DFT results

Crystal; Symmetry; Method; Result; experimental value
Cu2HgZn5Al2Te10; C2; r²SCAN+rVV10; "donor level depth EC − ED (hydrogenic model) 13.5 meV; effective Bohr radius of a hydrogenic donor 47.1 Å; static permittivity εs in the screened Coulomb potential of a point charge 11.3"; -
CuGeO3; C2/m; r²SCAN+U+rVV10; volume per atom 12 Å³ per atom; CuGeO3 (Pmma): volume = 11.98 Å³/atom (diffraction)